Simulation summary

With rVV10, we obtain for 3R-NbSe2 (R3m) a cell volume per atom of 22.8 Å^3/atom. Experimentally, it has a volume of 21.62 Å³/atom (diffraction). Calculations on GdErB3C2 (Pmmm) (2 + 2 superlattice) with SevenNet-0 (machine-learned potential) yield a cell volume per atom of 12.1 Å^3/atom. With DFT (PBEsol), we obtain for tetragonal scandium(III) telluride (I4_1md) a cell volume per atom of 38.3 Å^3/atom. Experiment gives Sc2Te3 (Fddd) a volume of 29.41 Å³/atom (298 K, diffraction). Calculations on trigonal Hg3ZnSeSTe2 (P3m1) (1:1 superlattice) with Stillinger-Weber (force field) yield a cell volume per atom of 28.6 Å^3/atom. With r2SCAN meta-GGA, we obtain for rhombohedral CdZnS2 (R3m) a cell volume per atom of 22.4 Å^3/atom. With DFT (PBEsol), we obtain for Ba4AgAuO4F2 (C2/m) a cell volume per atom of 22.0 Å^3/atom. Calculations on orthorhombic ZrSnGe2O8 (Cmmm) (1:1 superlattice) with r2SCAN meta-GGA yield a cell volume per atom of 10.9 Å^3/atom. With PET-OMAD-S (machine-learned potential), we obtain for trigonal Ru3P2 (P-3m1) a cell volume per atom of 13.5 Å^3/atom. Calculations on orthorhombic Hf2Ni8AgHg (Pmn2_1) (2:2 superlattice) with r2SCAN meta-GGA yield a cell volume per atom of 13.0 Å^3/atom. Calculations on tetragonal La4MgAgPb2 (P4/mmm) (3:3 superlattice) with PET-MAD-S 1.6 (machine-learned potential) (remark: doubtful: it relaxed to a cell whose proportions differ from the given one's by over 8%) yield a cell volume per atom of 31.0 Å^3/atom. With r2SCAN meta-GGA, we obtain for tetragonal Cu2PdAuSn2 (I4mm) (1:1 superlattice) a cell volume per atom of 17.3 Å^3/atom. With PET-OMat-S (machine-learned potential), we obtain for tetragonal MnPt4Ni3 (I4/mmm) a cell volume per atom of 13.6 Å^3/atom. With MS-B86bl, we obtain for tetragonal PtMn4 (I4/m) (remark: not the ground state; doubtful) a cell volume per atom of 11.3 Å^3/atom. With DFT (PBEsol), we obtain for hexagonal HgP2 (P6_3/mmc) a cell volume per atom of 21.3 Å^3/atom. With DFT (PBEsol), we obtain for monoclinic Hf2CuPd (P2_1/m) (4:4 superlattice) a cell volume per atom of 17.0 Å^3/atom. Calculations on InP (P42/mnm) with MACE-MPA-0 (machine-learned potential) yield a cell volume per atom of 28.0 Å^3/atom. As measured, InP (F-43m) has a volume of 25.03 Å³/atom (diffraction). Calculations on tetragonal germanium diselenide (I-42d) with SCAN yield a cell volume per atom of 28.0 Å^3/atom. Calculations on monoclinic SrMgNiPdSi2 (P2/m) (1:1 superlattice) with SevenNet-0 (machine-learned potential) yield a cell volume per atom of 18.7 Å^3/atom. With r2SCAN+D3(BJ)-ATM, we obtain for rhombohedral AuIn4Sb (R-3m) a cell volume per atom of 26.9 Å^3/atom. With DFT (PBEsol), we obtain for cubic MoCo4Pt (F-43m) a cell volume per atom of 11.6 Å^3/atom. Calculations on orthorhombic Mn2NiPdAl4 (Pmmm) (2:2 superlattice) with DFT (PBEsol) yield a cell volume per atom of 12.7 Å^3/atom. Calculations on tetragonal Zn2SeS (P-4m2) (2:2 superlattice) with HSE06 hybrid DFT yield a cell volume per atom of 21.5 Å^3/atom. With DFT (PBEsol), we obtain for trigonal CaMg2Se3 (P-3m1) a cell volume per atom of 21.9 Å^3/atom. Calculations on rhombohedral Hf2Au2InGa (R3m) (1:1 superlattice) with r2SCAN meta-GGA yield a cell volume per atom of 21.0 Å^3/atom.